Calculated properties

Q: What does evGW0@r2SCAN give for Cu2InScO4 (C2/m)?
A: The calculated minimum direct band gap is 2.736 eV.

Task: estimate the DFT-r2SCAN result for Co4Pt5 (I4/mmm).
Answer: density of states N(E) averaged over approximately EF ± 0.2 eV 0.668 states/eV per atom, spin polarisation of the electronic states near the Fermi level -51.38 % and highest spin magnetic moment among all atomic sites 2.170 μB

Task: estimate the DFT-r2SCAN result for Cr7Ir (I4/mmm) (remark: doubtful).
Answer: calculated band gap 0.00 eV

In experiments on BN (hexagonal (layered), P63/mmc), the smallest direct gap is 6.42 eV (film, 300 K, photocurrent excitation spectroscopy).
Q: What does GLLB-SC give for BN (F-43m) (+1% biaxial strain in the (111) plane)?
A: The calculated minimum direct band gap is 11.15 eV.

Task: estimate the DFT-PBEsol result for Mo2N (dimolybdenum nitride) (R-3m) (under 2 GPa).
Answer: minimum optical phonon frequency ω_min at the Γ point (imaginary modes negative) 142.3 cm-1

Q: What does r2SCAN+D3(BJ)+SOC give for InGa4AlSb6 (P3m1)?
A: The formation energy from the elements is -0.20 eV per atom.

Q: What does SCAN give for Ga2Al3N3As2 (Imm2) (remark: doubtful: it includes the strain energy of another functional's geometry)?
A: The formation energy from the elements is -0.61 eV per atom.

Q: What does DFT-PBEsol give for Ni3PtAl8 (Pm-3m)?
A: The polycrystalline transverse sound velocity is 3.211 km/s and the θD from the mean sound velocity is 429.4 K.

Task: estimate the r2SCAN+D3(BJ) result for KLaSn2O6 (C2/m) (remark: doubtful: it includes the strain energy of another functional's geometry).
Answer: formation energy from the elements -2.24 eV per atom

Task: estimate the DFT-r2SCAN result for MgPt2Sn (I4/mmm).
Answer: minimum optical phonon frequency ω_min at the Γ point (imaginary modes negative) 64.75 cm-1

Q: What does PET-OMAD-S (machine-learned potential) give for Ag2ZnGeSe3S (Cm)?
A: The volume per atom is 23.3 Å3/atom.

Q: What does PET-OMat-S (machine-learned potential) give for Mg2ZnY2Mn (I4mm)?
A: The highest Γ-point phonon frequency of the simulation cell is 282.1 cm-1.

Q: What does DFT-PBEsol give for YHfCu2 (P4/mmm)?
A: The elastic stiffness coefficient c13 is 75.00 GPa, the elastic stiffness coefficient c33 is 164.2 GPa, the elastic stiffness coefficient c44 is 39.81 GPa, the polarization-averaged intraband plasma energy is 4.155 eV, the unscreened plasma energy in the basal plane is 4.485 eV and the c-axis unscreened plasma energy is 3.400 eV.

Task: estimate the DFT-PBEsol result for Ti4N2PAs (P-6m2).
Answer: isotropic shear modulus μ (Hill approximation) 126.2 GPa, Hill-averaged Young's modulus 313.9 GPa, elastic stiffness coefficient c11 322.1 GPa, elastic stiffness coefficient c12 123.5 GPa, elastic stiffness coefficient c13 146.0 GPa and elastic stiffness coefficient c33 366.4 GPa

Q: What does HISS give for WB (tungsten monoboride) (I41/amd) (using the VB cell parameters)?
A: The density of states N(E) averaged over approximately EF ± 0.2 eV is 0.199 states/eV per atom.

Q: What does HSEsol give for LiCu3 (Pm-3m) (remark: without LO-TO splitting)?
A: The maximum zone-center phonon frequency (no LO-TO splitting) is 412 cm-1.

Q: What does DFT-r2SCAN give for Ti6SeO5 (P-62m) (-1% biaxial strain in the (10-10) plane) (remark: without LO-TO splitting)?
A: The maximum zone-center phonon frequency (no LO-TO splitting) is 503 cm-1.

Task: estimate the DFT-r2SCAN result for Mg2FeH6 (dimagnesium iron hexahydride) (Fm-3m).
Answer: calculated minimum direct band gap 2.466 eV

Q: What does DFT-HSE06 give for Ti2Hf2CN3 (Imm2) (remark: doubtful: it includes the strain energy of another functional's geometry)?
A: The formation energy from the elements is -1.61 eV per atom.

Measurements on MgSiP2 (I-42d) find a band gap of 2.03 eV (chalcopyrite, 298 K, pseudodirect, E perpendicular to c, photoconductivity).
Q: What does DFT-r2SCAN give for chalcopyrite magnesium silicon diphosphide (I-42d)?
A: The calculated minimum direct band gap is 1.620 eV.

Q: What does DFT-PBEsol give for PbSi5 (C2/m) ((001) in-plane biaxial strain of +2.4%)?
A: The minimum optical phonon frequency ω_min at the Γ point (imaginary modes negative) is 36.65 cm-1.

Q: What does r2SCAN+D3(BJ)-ATM+SOC give for Ta2NbSi (Ama2)?
A: The density of states N(E) averaged over approximately EF ± 0.4 eV is 0.900 states/eV per atom.

Q: What does vdW-DF-cx give for YGe2TaO8 (I-4m2)?
A: The formation energy from the elements is -2.49 eV per atom.

Q: What does MS-PBEl give for CrAsSiO (P4/nmm)?
A: The highest spin magnetic moment among all atomic sites is 3.501 μB.